With r2SCAN, we obtain for beta-Mg2Si a ΔHf of -0.2 eV per atom. Experimentally, Mg2Si (Fm-3m) has a formation enthalpy of -67 kJ/mol. With r2SCAN, we obtain for G-phase Ti6Ni16Si7 a ΔHf of -0.7 eV per atom. With optB86b-vdW, we obtain for hexagonal HfS2 (space group P6_3/mmc, No. 194) a ΔHf of -1.4 eV per atom. Calculations on monoclinic BS (space group C2/m, No. 12) with rev-vdW-DF2 yield a ΔHf of -0.5 eV per atom. Calculations on Cs3In2GaSb12 (space group C2) with r2SCAN yield a ΔHf of -0.3 eV per atom. Calculations on Ni2IrSn4 (space group R-3m) with r2SCAN yield a ΔHf of -0.2 eV per atom. Calculations on cubic Eu2FeH6 (space group Fm-3m, No. 225) with r2SCAN yield a ΔHf of -0.6 eV per atom. With r2SCAN+U, we obtain for monoclinic PbBiFeTiO6 (space group Pc, No. 7) a ΔHf of -2.0 eV per atom.